Within HSEsol, chalcopyrite copper gallium ditelluride (space group I-42d, no. 122) is found to have a theoretical band gap of 1.40 eV. Experimentally, it has a band gap of 1.23 eV (chalcopyrite). DyAl3C3 (space group Pnma, no. 62) was studied in HSE06 (remark: 4f levels left out), where its theoretical band gap equals 0.67 eV. NaTlIn2Se4 (space group R-3m) was studied in HSE06, where its theoretical smallest valence-to-conduction band separation at the same k-point equals 1.74 eV and its theoretical fundamental gap including spin–orbit effects equals 1.01 eV. Y2AlSi2 (space group Immm, no. 71) was studied in r2SCAN, where its bulk modulus K equals 92 GPa. The (101) surface of SrCa2N2 (space group Ibca) was studied in r²SCAN+U, where its specific surface energy equals 0.87 J m-2. Within r²SCAN+U, NiTi13Sn2O32 (space group Immm, no. 71) is found to have a theoretical band gap of 0.00 eV. Within HSE06, In4GaAs5 (space group I-4m2, no. 119) is found to have a theoretical smallest valence-to-conduction band separation at the same k-point of 0.50 eV and a theoretical fundamental gap including spin–orbit effects of 0.38 eV. In the lab, Ga0.2In0.8As (alloy, F-43m) shows a band gap of 0.51 eV (film, 300 K, direct, epitaxial single crystal on (100) GaAs, n = 1e17 to 1e18 cm-3, electroreflectance). In the lab, In0.8Ga0.2As (alloy, zinc blende, F-43m) shows a band gap of 0.55 eV (film, 77 K, photoluminescence). matlockite (lead fluorochloride) (space group P4/nmm, no. 129) was studied in r²SCAN+rVV10, where its density ρ equals 7.24 g cm⁻³, its ΔE vs. competing phases equals -47 meV atom⁻¹ and its E_coh equals 3.86 eV/atom. In experiments on it, the density is 7.16 g/cm³ (matlockite, calculated from measured cell, X-ray cell). Within r2SCAN, Lu2HfN3 (space group P-3m1, no. 164) is found to have a formation energy per atom of -2.05 eV/atom. Ac2MgO4 (space group I4/mmm, no. 139) was studied in r2SCAN, where its theoretical band gap equals 2.97 eV. Within r2SCAN, B1 lead(II) telluride (elements: metals) is found to have a lowest E_f (antisite pair) of 2.63 eV. The (100) surface of Mg11Zn4ScS16 (space group I4/mmm) was studied in PBEsol, where its specific surface energy equals 0.50 J m-2. The (21-31) surface of BaPtAu4 (space group P-6m2) was studied in r2SCAN, where its specific surface energy equals 0.93 J m-2. Within HSE06, Sc2(CO3)3 (scandium(III) carbonate) (space group R-3c, no. 167) is found to have a theoretical smallest valence-to-conduction band separation at the same k-point of 6.01 eV, a density ρ of 2.35 g cm⁻³ and a ΔE vs. competing phases of -75 meV atom⁻¹. Within r2SCAN, ZrTi11O24 (space group Cm) is found to have a density ρ of 3.81 g cm⁻³, a ΔE vs. competing phases of 14 meV atom⁻¹ and an E_coh of 6.83 eV/atom. ThSc3Zr6Pt7Au3Pb7Sn3 (space group R3m, no. 160) was studied in r²SCAN+rVV10, where its average volume per atom equals 22.7 Å³/atom. K2Sn2O3 (space group I213) was studied in HSE06, where its formation energy per atom equals -1.43 eV/atom. MgS (space group P63/mmc) was studied in r²SCAN+U, scaled to measurement, where its Mn²⁺ emission energy (r2SCAN+U) equals 1.82 eV. CsNbSe2 (space group P63/mmc, no. 194) was studied in r²SCAN+rVV10, where its formation energy per atom equals -1.13 eV/atom. BaSr(O2)2 (space group C2/m, no. 12) was studied in HSE06, where its theoretical band gap equals 4.10 eV. The (101) face of Fe2Ga (space group Pnma, no. 62) was studied in r2SCAN, where its specific surface energy equals 1.81 J m-2. Within r2SCAN, Nb2Mo4C5 (space group C2/m) is found to have a formation energy per atom of -0.23 eV/atom. Cs12Ag6Bi5ICl36 (space group C2/m) was studied in HSEsol, where its magnetic moment per atom equals 0.00 Bohr magnetons per atom. NaTi12B6O6N6 (space group P-62m, no. 189) was studied in r2SCAN, where its formation energy per atom equals -2.05 eV/atom.